[HSE06@PBE] CaHfO₂F₂(11-20) surface [R3m, #160], thickness t = 7.4 Å: calculated energy gap = 5.71 eV
[PET-MAD-S 1.6 (machine-learned potential)] CuHf₂Sb₃ [P-4m2, #115], neutral Hf vacancy, relative to the pure elements, supercell of 24 atoms: defect formation enthalpy ΔH_f = 2.57 eV
[GGA-PBE] WC-type NbN(11-20) surface, thickness t = 8.8 Å: electronic DOS in a window of about ±0.2 eV centered on the Fermi energy = 0.563 states/eV per atom
[r²SCAN] ordered Hf₀.₈Zr₀.₂N(010) surface [Immm, #71], thickness t = 9.1 Å: vacuum work function = 2.06 eV
[EAM (force field)] WPtPd(100) surface [Imm2, #44], thickness t = 5.5 Å: surface energy per unit area = 2.27 J/m²
[LDA] 3R-MoS2 [R3m]: CBM effective mass = 0.59 m0 [experiment: MoS2 (P63/mmc): electron mass = 0.85 m_e (approximate, electron-doped surface layer, density of order 1e13 cm-2, ARPES)]
[GGA-PBEsol] ordered Sn₀.₅Ge₀.₅(0001) surface [R-3m, #166], slab thickness 21.5 Å, H-passivated: electronic DOS in a window of about ±0.2 eV centered on the Fermi energy = 0.034 states/eV per atom
[GGA-PBEsol] Sc3InGa2N6 [Cm], C substituting for N (next to 1 Ga and 5 Sc), 1 in 12: ΔE_sub = 3.89 eV
[LDA] ordered Sn₀.₂₅Si₀.₇₅ [P3m1, #156] (remark: doubtful: it includes the strain energy of another functional's geometry): ΔH_f = 0.15 eV/atom
[r²SCAN] Ag₂CuIn(11-20) surface [P3m1, #156], thickness t = 4.5 Å (remark: doubtful: it includes the strain energy of another functional's geometry): surface energy per unit area = 0.78 J/m²
[GGA-PBEsol] Sc₂O₃(0001) surface [P-3m1, #164], thickness t = 11.1 Å: surface energy per unit area = 0.61 J/m²
[SevenNet-0 (machine-learned potential)] PtNiSi₂(100) surface [Pmn2₁, #31], thickness t = 3.5 Å: surface energy per unit area = 1.19 J/m²
[GGA-PBE] Ru [Fm-3m]: electronic DOS in a window of about ±0.2 eV centered on the Fermi energy = 1.111 states/eV per atom, mean Fermi velocity ⟨v_F⟩ = 6.653 10⁵ m/s
[PBE+D3] ordered Sb₂Se₁.₅S₁.₅, two-dimensional (2D) nanosheet (remark: doubtful): electron affinity χ = 5.02 eV
[r²SCAN] zinc blende Si₀.₅Ge₀.₅: V/N = 21.3 A^3/atom
[RPBE+D3] ZnSiN₂ [R3m, #160], neutral native N interstitial, relative to the pure elements, supercell of 28 atoms (remark: doubtful: it includes the strain energy of another functional's geometry): defect formation enthalpy ΔH_f = 2.93 eV
[GGA-PBEsol] Be₂ZnCd₃Te₆ [P1, #1]: calculated energy gap = 1.35 eV
[PET-MAD-S 1.6 (machine-learned potential)] Li₄PdCdIn₂ [R3m, #160], Zn substituting for Cd, 1 out of 4: ΔE_sub = 0.05 eV
[revTPSS] Al4P3N, sheet (remark: doubtful: it includes the strain energy of another functional's geometry): ΔE_mix vs. isostructural 2D AlN and 2D AlP = 109.1 meV/atom
[PET-MAD-S 1.6+D3(BJ) (machine-learned potential)] 6H-ZnS: V/N = 19.3 A^3/atom [experiment: ZnS (10-layer polytype, P63mc): volume = 19.76 Å³/atom (diffraction)]
[PBE+D3(BJ)] WMoO4 [Cm], sheet, 2 layers: cleaving energy = 0.49 J/m²
[GGA-PBEsol] Cd₈SeSTe₆ [Cm, #8]: V/N = 32.1 A^3/atom
[PBE+D3(BJ)] MoReS₄ [Cm, #8]: lattice parameter a = 12.15 Å, lattice parameter b = 3.119 Å, cell length c = 5.461 Å, density = 6.661 g cm⁻³, ⟨d_NN⟩ = 2.386 Å, angle between the a and c axes of the conventional cell = 98.73 °
[PET-MAD-S 1.6 (machine-learned potential)] Ba₂PtAuAs₂(11-20) surface [P-6m2, #187], thickness t = 6.6 Å: surface energy per unit area = 0.69 J/m²